mercury phosphide HgP2 (space group #33), +1.5% uniaxial strain along [001], other dimensions held by r2SCAN meta-GGA => minimum optical phonon frequency ω_min at the Γ point (imaginary modes negative) 40.97 1/cm, average electronic part of the relative permittivity 11.71, directionally averaged long-wavelength refractive index 3.423
ordered Hg0.4Zn0.6Se0.8Te0.2 (space group #160) by DFT (PBEsol) (remark: without LO-TO splitting) => top zone-centre optical mode 225 1/cm
ordered Sn0.25Ge0.75 (space group #160), +0.5% biaxial strain in the (0001) plane by vdW-DF2 => calculated bandgap 0.00 eV
copper silver vanadium telluride Cu2AgVTe4 (space group #111) by DFT (PBEsol) (remark: doubtful: the cell and its end members may not have kept one structure) => Cu3VTe4–Ag3VTe4 mixing energy (P-43m endmembers as reference) -4.536 meV/atom
calcium rhodium nickel boride Ca2Rh3Ni2B4 (space group #69) by SevenNet-0 (machine-learned potential) => formation enthalpy -0.54 eV per atom
BiSb3S2Te4 (space group R3m) by HSE06+D3(BJ) => cell volume per atom 28.0 Å^3/atom
ordered Al1.5Ga0.5O3 (space group #7), -2% uniaxial strain along [010] by DFT-LDA => calculated bandgap 4.45 eV; vs experiment: Al1.5Ga0.5O3 (alloy, R-3c): band gap 7.88 eV (film, XPS energy-loss onset)
δ-AuSn (space group #194), +1% uniaxial strain along [11-20] by r2SCAN meta-GGA (remark: doubtful: the k-mesh, or the interpolation on it, may be too coarse) => ρ(300 K) 11.9 μΩ cm; vs experiment: unstrained AuSn (P63/mmc): resistivity 11.1 μΩ cm (298 K)
zirconium aluminum gallium nitride Zr6Al2GaN3 (space group #12) by AM05 => near-Fermi-level density of states (DOS, window half-width ≈ 0.4 eV) 0.376 states/eV per atom
lutetium osmium silicide LuOs2Si2 (space group #139) by MACE-MPA-0 (machine-learned potential) => maximum phonon frequency at Γ (simulation cell) 405.2 1/cm
NbRh (space group P4/mmm), +1.6% biaxial strain in the (100) plane by BEEF-vdW => near-Fermi-level density of states (DOS, window half-width ≈ 0.2 eV) 0.900 states/eV per atom, Fermi-surface average of vF 5.724 10⁵ m/s, strain-induced change in total energy 9.230 meV/atom, mean biaxial stress (tension positive) 6.139 GPa
zinc nickel antimonide ZnNi2Sb (space group #225) by optB88-vdW => formation enthalpy -0.07 eV per atom
Mn3Ga2Al (space group Cmmm), +4.5% shear strain between [010] and [001] by r2SCAN meta-GGA => net magnetic moment μ 1.39 μ_B/atom
B1 magnesium selenide by PET-OMAD-S (machine-learned potential) => cell volume per atom 20.2 Å^3/atom
intermetallic Ba2CaAl (space group #99) by DFT (PBEsol) => ρ(300 K) 84.6 μΩ cm
intermetallic KLi2Bi (space group #59) by rVV10 (remark: doubtful: the gap is so narrow that the bands may be inverted) => conduction-band effective mass 0.09 m_0
intermetallic TaOs3 (space group #221) by vdW-DF3-opt2 => cell volume per atom 14.9 Å^3/atom
intermetallic CaPdCu2 (space group #160) by DFT (PBEsol) => formation enthalpy -0.23 eV per atom
cesium rubidium gold fluoride CsRb2AuF4 (space group #44) by PET-MAD-S 1.6 (machine-learned potential) => cell volume per atom 22.0 Å^3/atom
intermetallic SrAg5 (space group #216), at 1 GPa by DFT (PBEsol) (remark: without LO-TO splitting) => top zone-centre optical mode 236 1/cm
calcium cobalt oxide CaCo2O6 (space group #162) by DFT (PBEsol) => cell volume per atom 11.1 Å^3/atom
intermetallic AuAl (space group #187) by rev-vdW-DF2 (remark: without LO-TO splitting) => top zone-centre optical mode 236 1/cm
francium lithium sulfide FrLi3S2 (space group #164) by HSE06+BSE => electron–hole binding energy of the lowest direct excitonic state 0.926 eV, RI at 589 nm (incl. excitons) 2.107
intermetallic SrCaSn (space group #62) by r2SCAN meta-GGA => calculated bandgap 0.59 eV
Al2GeMgN4 (space group #121) by r2SCAN meta-GGA => cell volume per atom 11.0 Å^3/atom
ordered ZnSe0.625Te0.375 (space group #156) by r2SCAN meta-GGA => formation enthalpy -0.71 eV per atom
ordered Sr0.5Ca0.5ZrN2 (space group #99) by DFT (PBEsol) (remark: doubtful) => conduction-band effective mass 0.31 m_0
ordered Ta0.5Nb0.5W (space group #225) by DFT (PBEsol) (remark: without LO-TO splitting) => top zone-centre optical mode 235 1/cm
ordered Hf0.5Zr0.5BiS (space group #44) by r2SCAN meta-GGA (remark: without LO-TO splitting) => top zone-centre optical mode 293 1/cm
Ti4NbCo (space group P4/mmm), +6.75% shear strain between [001] and [100] by DFT (PBEsol) (remark: doubtful: two programs disagree under PBEsol) => maximum atom-resolved spin moment 0.306 μ_B
BGa3P4 (space group #115), +0.75% biaxial strain in the (001) plane by DFT (PBEsol) (remark: without LO-TO splitting) => top zone-centre optical mode 629 1/cm
MgHgS2 (space group Cm) by HSE06 hybrid DFT => calculated bandgap 2.48 eV